{"formula": "WLu₂O₆", "sg": "Fddd", "xc": "DFT (r2SCAN)", "B_0 [GPa]": 161}
{"formula": "YCuSi", "sg": "P63/mmc", "xc": "DFT-PBE", "B_0 [GPa]": 95}
{"formula": "Ni₃ZnO₄", "sg": "Pm3̄m", "xc": "DFT (r2SCAN)", "B_0 [GPa]": 211}
{"formula": "SnAuAc", "sg": "F4̄3m", "xc": "r2SCAN+rVV10", "B_0 [GPa]": 71}
{"formula": "ReGdC₂", "sg": "P6₃/mmc", "xc": "DFT (r2SCAN)", "B_0 [GPa]": 248}
{"formula": "CrMoC₂", "sg": "P6̄m2", "xc": "DFT-PBE", "B_0 [GPa]": 340}
{"formula": "BeMnSiTe4", "sg": "I-4", "xc": "r2SCAN+rVV10", "B_0 [GPa]": 35}
{"formula": "PbZrLi", "sg": "P6₃/mmc", "xc": "DFT (r2SCAN)", "B_0 [GPa]": 77}
{"formula": "IrNiY", "sg": "Imma", "xc": "DFT (r2SCAN)", "B_0 [GPa]": 171}
{"formula": "chromium trioxide", "sg": "Ama2", "xc": "r2SCAN+rVV10", "B_0 [GPa]": 23}
{"formula": "perovskite VYO₃", "sg": "Pnma", "xc": "DFT-PBE", "B_0 [GPa]": 187}
{"formula": "AuLu", "sg": "Cmcm", "xc": "DFT (r2SCAN)", "B_0 [GPa]": 100}
{"formula": "BaLaCuTe3", "sg": "Cmcm", "xc": "r2SCAN+rVV10", "B_0 [GPa]": 38}
{"formula": "LiYPb2", "sg": "P4/nmm", "xc": "DFT (r2SCAN)", "B_0 [GPa]": 47}
{"formula": "Be10B3C2", "sg": "I4/mmm", "xc": "DFT (r2SCAN)", "B_0 [GPa]": 168}
{"formula": "Al₂OsThSi", "sg": "I4mm", "xc": "DFT (r2SCAN)", "B_0 [GPa]": 119}
{"formula": "Be₄MoNb", "sg": "P3̄m1", "xc": "DFT (r2SCAN)", "B_0 [GPa]": 180}
{"formula": "FeLaGe₃", "sg": "I4mm", "case": "spin polarisation off", "xc": "DFT (r2SCAN)", "B_0 [GPa]": 101}
{"formula": "rutile lead dioxide", "xc": "r2SCAN+rVV10", "B_0 [GPa]": 137, "measured": "bulk modulus = 170 GPa"}
{"formula": "CaF2-type platinum dialuminide", "xc": "DFT (r2SCAN)", "B_0 [GPa]": 143}
{"formula": "Ru₂NdP₂", "sg": "I4/mmm", "xc": "DFT (r2SCAN)", "B_0 [GPa]": 96}
{"formula": "SrIr2Sn2", "sg": "P4/nmm", "xc": "DFT (r2SCAN)", "B_0 [GPa]": 116}
{"formula": "ZrCuTlS₃", "sg": "Cmcm", "case": "spin polarisation off", "xc": "DFT (r2SCAN)", "B_0 [GPa]": 47}
{"formula": "Co₉Pr₂B₆", "sg": "R3̄m", "xc": "DFT-PBE", "B_0 [GPa]": 195}
{"formula": "gallium niobate", "sg": "C2/m", "xc": "DFT (r2SCAN)", "B_0 [GPa]": 188}
{"formula": "ThB6", "sg": "Pm-3m", "case": "no spin", "xc": "DFT (r2SCAN)", "B_0 [GPa]": 204}
{"formula": "TiNiAs₂O₆", "sg": "R3", "xc": "r2SCAN+rVV10", "B_0 [GPa]": 48}
{"formula": "SnPbCs₂F₆", "sg": "Fm3̄m", "xc": "DFT (r2SCAN)", "B_0 [GPa]": 47}
{"formula": "CsGeBi", "sg": "P6₃mc", "xc": "r2SCAN+rVV10", "B_0 [GPa]": 26}
{"formula": "YbBe2N2", "sg": "Fddd", "xc": "DFT-PBE", "B_0 [GPa]": 164}
{"formula": "sodium orthothiosilicate", "sg": "P4₂/nmc", "xc": "DFT-PBE", "B_0 [GPa]": 29}
{"formula": "C40 chromium disilicide", "sg": "P6₂22", "xc": "DFT (r2SCAN)", "B_0 [GPa]": 216, "measured": "bulk modulus = 172 GPa (single crystal)"}